First-principles data

- layered perovskite Sr2TiO4: GW (G0W0 from PBEsol) calculated bandgap 3.9 eV [lab value: band gap 3.25 eV (powder, photoelectrochemical photocurrent spectrum)]
- In2GaN3 (space group P-3m1), lattice parameters set to Sc2GaN3 values: GGA-PBEsol calculated bandgap 0.8 eV